Compound & Symmetry & System & Functional & Remark & Result & measured \\
\hline
TaPt & Cmcm, #63 & +3% biaxial strain in the (010) plane & HSE & - & cell volume per atom 17.2 Å³/atom & - \\
4H-gallium selenide & - & +2% uniaxial strain along [11-20], other dimensions held & rVV10 & - & frequency of the lowest Γ-point optical mode (negative values denote imaginary frequencies) 11.40 cm⁻¹ & - \\
MgYCu$_2$Ga$_2$ & P$\bar{3}$m1, #164 & on the lattice of MgYIr2Ga2 & GGA-PBEsol & - & DOS within ~0.2 eV of E$_F$ 0.471 states/eV per atom; unscreened plasma energy averaged over polarisation directions 5.717 eV; in-plane Drude plasma frequency 5.353 eV; intraband plasma frequency ω$_p$ (E ∥ c) 6.383 eV; direction-averaged ρλ 10.94 10⁻¹⁶ Ω m²; basal-plane ρλ 12.36 10⁻¹⁶ Ω m² & - \\
TiZrSnS6 & Cm & +1.6% biaxial strain in the (001) plane, other dimensions held & rVV10 & - & frequency of the lowest Γ-point optical mode (negative values denote imaginary frequencies) -76.48 cm⁻¹ & - \\
Hf$_2$CSi & P6$_3$/mmc, #194 & - & PET-OMAD-S (machine-learned potential) & - & elastic tensor component C$_{44}$ 132.7 GPa; Voigt-Reuss-Hill Poisson ratio ν$_{VRH}$ 0.244; polycrystalline P-wave velocity 5.194 km/s; aggregate shear-wave velocity V$_S$ 3.020 km/s; Debye temperature from elastic constants 402.5 K & - \\
HgZn$_4$SeTe$_4$ & R3m, #160 & - & GGA-PBEsol & - & bulk elastic modulus 50 GPa & - \\
YFI$_2$ & P6$_3$/mmc, #194 & +3% biaxial strain in the (11-20) plane & vdW-DF & - & strain energy per atom 6.704 meV per atom; mean in-plane stress σ$_∥$ (positive = tensile) 1.117 GPa & - \\
CaAuP & Cmcm, #63 & - & PET-OMat-S (machine-learned potential) & - & cell volume per atom 21.2 Å³/atom & CaAuP (P63/mmc): volume 20.47 Å³/atom (diffraction) \\
A15 Ta$_3$Au & - & - & SCAN & - & cell volume per atom 17.2 Å³/atom & volume 17.78 Å³/atom (diffraction) \\
Ge$_{11}$C$_5$ & P3m1, #156 & - & SOGGA & - & DOS within ~0.4 eV of E$_F$ 0.174 states/eV per atom & - \\
Zr$_2$WS$_6$ & C2/m, #12 & - & r2SCAN+rVV10 & - & mass density 4.918 g cm⁻³; a-axis lattice constant 13.33 Å; lattice parameter b 3.496 Å; unit cell dimension c 8.450 Å; cell angle beta (conventional cell) 106.7 degrees & - \\
PdSn2 & Fm-3m & -3% uniaxial strain along [001] & GGA-PBEsol & - & frequency of the lowest Γ-point optical mode (negative values denote imaginary frequencies) 125.1 cm⁻¹ & - \\
ordered InP$_{0.2}$As$_{0.8}$ & I$\bar{4}$, #82 & - & GGA-PBEsol & - & bulk elastic modulus 58 GPa & - \\
AlBP2 & R3m & at 2 GPa & r²SCAN & - & cell volume per atom 15.7 Å³/atom & - \\
TaPd$_2$ & Cmcm, #63 & - & SOGGA & - & computed E$_g$ 0.00 eV & - \\
AuCa₂N & R3m & on the lattice of Sr2AuN & HSE & doubtful: the result may have an error that comes from the set-up or the analysis & computed minimum direct energy gap 1.443 eV & - \\
Al$_2$NP & Pmc2$_1$, #26 & -3% biaxial strain in the (010) plane & PET-OMat-S (machine-learned potential) & - & cell volume per atom 14.5 Å³/atom & - \\
Rb2KTlBr4 & P2/m & - & LDA & - & average electron effective mass 0.51 mₑ & - \\
Ba$_2$SnI$_6$ & C2/m, #12 & - & rVV10 & without LO-TO splitting & highest optical phonon frequency at Γ 114 cm⁻¹ & - \\
BaMgTl$_2$Cl$_6$ & R$\bar{3}$, #148 & - & HSE & - & computed minimum direct energy gap 5.293 eV; hole eff. mass (directional harmonic avg.) 2.027 mₑ; Hill-averaged shear modulus G$_H$ 7.69 GPa; Hill-averaged Young's modulus 20.53 GPa; elastic tensor component C$_{11}$ 35.17 GPa; elastic tensor component C$_{12}$ 19.33 GPa & - \\
SrZrCu2 & P4/mmm & - & HSE & - & cell volume per atom 21.6 Å³/atom & - \\
MgPb$_3$S$_4$ & C2/m, #12 & - & TM & - & average electron effective mass 0.26 mₑ & - \\
ScCu$_2$Ga$_4$ & R$\bar{3}$m, #166 & on the lattice of ScIr2Ga4 & r²SCAN & - & phonon contribution to the basal-plane electrical resistivity at room temperature 20.94 micro-ohm cm; phonon-limited electrical resistivity ρ$_c$ at room temperature 26.88 micro-ohm cm; electron-phonon coupling strength λ 0.468; average distance an electron travels between collisions at room temperature 6.780 nm & - \\
ordered Ge$_{1.5}$Si$_{1.5}$C & Pmm2, #25 & at 4.5 GPa & GFN1-xTB (tight binding) & - & computed E$_g$ 0.18 eV & - \\